Task: estimate the r2SCAN result for hexagonal CuGeTi in P-62m.
Answer: formation energy per atom -0.46 eV per atom

Task: estimate the r2SCAN result for orthorhombic Ni5Pd in Cmmm.
Answer: formation energy per atom 0.03 eV per atom

When GaNi (Pm-3m) is measured, the formation enthalpy is -89.81 kJ/mol, or -0.4654 eV/atom (powder, 298 K, direct synthesis calorimetry).
Q: What does r2SCAN give for orthorhombic GaNi in Cmcm?
A: The formation energy per atom is -0.24 eV per atom.

Task: estimate the r²SCAN+D4 result for trigonal Ag15Br17ILi3 in P31m.
Answer: formation energy per atom -0.58 eV per atom

Q: What does r²SCAN+rVV10 give for tetragonal As3BiO20V4 in P-4?
A: The formation energy per atom is -1.79 eV per atom.

Task: estimate the r2SCAN result for cubic Co2GeZr in Fm-3m.
Answer: formation energy per atom -0.42 eV per atom

Q: What does r2SCAN give for monoclinic Ni2SeSnTe2 in P2_1?
A: The formation energy per atom is -0.24 eV per atom.

Task: estimate the r²SCAN+rVV10 result for trigonal AlInO6Te in P312.
Answer: formation energy per atom -2.04 eV per atom

Task: estimate the r2SCAN result for Hf12Re3Os6Ag5 in Cmmm.
Answer: formation energy per atom -0.47 eV per atom

Q: What does r²SCAN+rVV10 give for monoclinic HIn2K5LiNS5 in Cc?
A: The formation energy per atom is -1.06 eV per atom.

Q: What does r²SCAN+rVV10 give for LiBa4BiTe3 in Pnma?
A: The formation energy per atom is -1.72 eV per atom.

Task: estimate the r2SCAN result for orthorhombic AgAl3AsPS2 in Pmc2_1.
Answer: formation energy per atom -0.78 eV per atom

Task: estimate the r²SCAN+rVV10 result for hexagonal AlAs2InMgTe in P6_3mc.
Answer: formation energy per atom -0.61 eV per atom

Task: estimate the r2SCAN result for triclinic O40Sn4TcTi15 in P-1.
Answer: formation energy per atom -2.92 eV per atom

Task: estimate the OFR2 result for Heusler Fe2MnSi.
Answer: formation energy per atom -0.34 eV per atom

Q: What does r2SCAN give for rhombohedral InMg2Sc7Se2Te14Zr in R3m?
A: The formation energy per atom is -1.30 eV per atom.

Q: What does r2SCAN give for hexagonal AsSeZr2 in P6_3/mmc?
A: The formation energy per atom is -1.37 eV per atom.

Task: estimate the r2SCAN result for rhombohedral CuPd2Pt2 in R-3m.
Answer: formation energy per atom -0.04 eV per atom

Task: estimate the r²SCAN+rVV10 result for monoclinic Cl6Ga3Sb in P2_1.
Answer: formation energy per atom -1.09 eV per atom

Task: estimate the r2SCAN result for Sr2(SO4)2·H2O in P3121.
Answer: formation energy per atom -2.13 eV per atom

Task: estimate the vdW-DF3-opt2 result for monoclinic H6Li2N2Te in C2/m.
Answer: formation energy per atom -0.52 eV per atom

Task: estimate the r2SCAN result for tetragonal AlCaPd4 in I4/mmm.
Answer: formation energy per atom -0.73 eV per atom

Task: estimate the r²SCAN+rVV10 result for rhombohedral Bi13Cl8Se4Te12 in R-3m.
Answer: formation energy per atom -0.57 eV per atom

Q: What does r2SCAN give for trigonal Al4Ba7Bi4O7 in P-31c?
A: The formation energy per atom is -2.29 eV per atom.

Task: estimate the r²SCAN+rVV10 result for K2Ba2Te3 in P213.
Answer: formation energy per atom -1.71 eV per atom

Task: estimate the r2SCAN result for Zr7Nb2N9 in Fm-3m (no spin).
Answer: formation energy per atom -1.76 eV per atom

Task: estimate the r²SCAN+rVV10 result for MgZnSe2 in Pna21.
Answer: formation energy per atom -1.13 eV per atom

Task: estimate the r2SCAN result for tetragonal LaSbSe in P4/nmm.
Answer: formation energy per atom -1.76 eV per atom

Task: estimate the r2SCAN result for CuSc23Se24S24 in P1.
Answer: formation energy per atom -1.62 eV per atom

Q: What does r²SCAN+rVV10 give for orthorhombic F8TaTl in Fmm2?
A: The formation energy per atom is -2.92 eV per atom.

Task: estimate the r²SCAN+rVV10 result for trigonal InP2Y in P3m1.
Answer: formation energy per atom -0.89 eV per atom

Q: What does r2SCAN give for triclinic BiNaO5Si in P-1?
A: The formation energy per atom is -1.92 eV per atom.